SevenNet-0 (machine-learned potential) gives BaCa2PbO [P4/mmm] (+0.5% (100) biaxial strain) a mean atomic volume of 28 Å³ per atom.
PET-MAD-S 1.6+D3(BJ) (machine-learned potential) predicts that Sc5GaN6 [C2/m] has a mean atomic volume of 11 Å³ per atom.
RPBE gives GeSn5 [P3m1] a mean atomic volume of 36 Å³ per atom.
WC gives VMoN2 [P-3m1] a mean atomic volume of 9 Å³ per atom.
LDA gives MnP-type NiSi a mean atomic volume of 11 Å³ per atom. When it is measured, the volume is 12.10 Å³/atom (diffraction).
PET-OMat-S (machine-learned potential) predicts that Cs4HgNi3F12 [R-3m] has a mean atomic volume of 18 Å³ per atom.
PBE gives In4AlSb4As [Imm2] a mean atomic volume of 34 Å³ per atom.
SevenNet-l3i5 (machine-learned potential) gives ZrTaCN [P4/mmm] (+1.6% uniaxial strain parallel to [001]) a mean atomic volume of 12 Å³ per atom.
PBEsol gives CrTiCN [Cm] (-1.2% (001) biaxial strain) a mean atomic volume of 9 Å³ per atom.
PET-OMat-S (machine-learned potential) gives NbMo2N3 [P-6m2] (-0.5% (10-10) biaxial strain) a mean atomic volume of 10 Å³ per atom.
MS2 gives LiRuY2 [Fm-3m] a mean atomic volume of 21 Å³ per atom.
PET-MAD-S 1.6 (machine-learned potential) predicts that ordered Ge0.25Si0.75 [C2] has a mean atomic volume of 19 Å³ per atom.
PBE predicts that Ta [Im-3m] has a mean atomic volume of 18 Å³ per atom. Measurements on Ta (Im-3m) find a volume of 18.06 Å³/atom (diffraction).
PBE gives Ag2CeAs2 [P-3m1] (-1% biaxial strain in the (10-10) plane) a mean atomic volume of 22 Å³ per atom.
r2SCAN predicts that TlCuSnN2 [P-4m2] has a mean atomic volume of 18 Å³ per atom.
PBEsol gives ZrNb3C4 [R-3m] (+1% (0001) biaxial strain) a mean atomic volume of 12 Å³ per atom.